Computed values

| compound | space group | case | functional | remark | volume [Å³/atom] | lab value |
|---|---|---|---|---|---|---|
| NbSn3S7Se | R3m, rhombohedral | - | MACE-MPA-0 (machine-learned potential) | - | 24.1 | - |
| Pb5ZnSTe5 | P3m1 | - | r2SCAN+rVV10 | - | 39.4 | - |
| Ru5NiCu4 | P3m1, trigonal | - | HSEsol | doubtful | 12.6 | - |
| pyrochlore lanthanum zirconate | - | (001)-plane biaxial strain: +2% | HSE06 | - | 14.6 | unstrained La2Zr2O7 (Fd-3m): volume 14.35 Å³/atom (diffraction) |
| PbSn2ZnTe4 | P4mm, tetragonal | - | PBEsol | - | 29.8 | - |
| Bi2AlSbTe6 | Pm, monoclinic | - | rVV10 | - | 33.7 | - |
| V4Pd5Pt3 | C2, monoclinic | (001)-plane biaxial strain: +3% | r2SCAN | - | 14.6 | - |
| MoReSe2Te2 | P-6m2, hexagonal | - | rev-vdW-DF2 | - | 23.1 | - |
| Co3AgAl4 | P4/mmm | - | HSE06 | - | 12.5 | - |
| GeSi3C3Sn | P3m1, trigonal | ε_[0001] = -1%, uniaxial | rMS-RPBEl | - | 14.1 | - |
| Ta5Mn4Ni | P4/mmm, tetragonal | - | GAM | - | 14.3 | - |
| Tl3SeO4F | I4/mcm, tetragonal | - | HSE06 | - | 19.7 | - |
| C6HF2N3O6 | C2 | - | r2SCAN+rVV10 | - | 12.1 | - |
| wolframite-type ScTaO4 | P2/c | -1.2% uniaxial strain along [010] | PBEsol | - | 11.5 | - |
| Na5NpO6 | C2/m, monoclinic | - | PBEsol+D3(BJ)+SOC | - | 12.2 | volume 13.07 Å³/atom (298 K, diffraction) |
| ordered Ta0.5Nb0.5 | I41/amd, tetragonal | - | r2SCAN | - | 18.0 | - |
| Cu7Al | Fm-3m, cubic | - | PBEsol | - | 11.7 | - |
| selenium | Pm-3m, cubic | - | PET-MAD-S 1.6 (machine-learned potential) | - | 22.3 | Se (P21/c): volume 30.28 Å³/atom (diffraction) |
| AlTa4W5 | P4/mmm, tetragonal | - | PET-OMAD-S (machine-learned potential) | - | 16.3 | - |
| ScGe2SbTe5 | P3m1, trigonal | 2 GPa | LDA | - | 27.1 | - |
| ordered In0.5Ga0.5Bi | Ama2, orthorhombic | - | PBEsol | - | 34.6 | - |
| Mn4Co2PbSi | P-4m2, tetragonal | - | PBEsol | doubtful | 12.3 | - |
| ordered Mo0.5W0.5O3 | P4mm, tetragonal | - | r2SCAN | - | 14.1 | - |
| In3GaTe2Se2 | R3m, rhombohedral | (0001)-plane biaxial strain: +2.4% | r2SCAN+D3(BJ) | - | 32.2 | - |